[DFT (LDA)] hexagonal BiF3 in P63/mmc, no. 194: calculated band gap = 5.13 eV
[DFT-PBEsol] cubic Ag7Tl in Fm-3m, no. 225 (remark: without LO-TO splitting): highest zone-center phonon frequency = 165 cm⁻¹
[DFT-HSE06] orthorhombic MgTa2O6 in Cmmm, no. 65: calculated smallest direct gap = 4.044 eV [observed: MgTa2O6 (P42/mnm): optical gap = 4.28 eV (at an unstated temperature, from the absorption edge in transmission, on a single crystal)]
[DFT-r2SCAN] trigonal SrGaSiH in P3m1, no. 156, +2.4% biaxial (10-10) strain at constant perpendicular cell length (remark: without LO-TO splitting): highest zone-center phonon frequency = 1138 cm⁻¹
[DFT-PBEsol] murdochite-type Mg6MnO8, uniaxial [001] strain of -1%: largest spin moment on one atom = 2.746 μB, magnetocrystalline anisotropy (positive for an easy axis) = 0.000 meV/atom, magnetocrystalline anisotropy per volume (positive for an easy axis) = -0.003 MJ/m³, energy relative to the unstrained cell = 0.796 meV/atom, uniaxial stress, positive in tension = -2.465 GPa
[DFT-HSE06] Ru4ZnGa5 in P4/mmm (remark: doubtful: it includes the strain energy of another functional's geometry): formation energy = -0.38 eV per atom
[DFT-r2SCAN] orthorhombic In4PAsSb2 in Aem2, no. 39: volume = 30.9 Å³ per atom
[DFT-r2SCAN] hexagonal Mn2Ge in P63/mmc, no. 194, opposite spins on successive (11-20) layers: density of states within about 0.4 eV of the Fermi level = 0.666 states/eV per atom, largest spin moment on one atom = 2.800 μB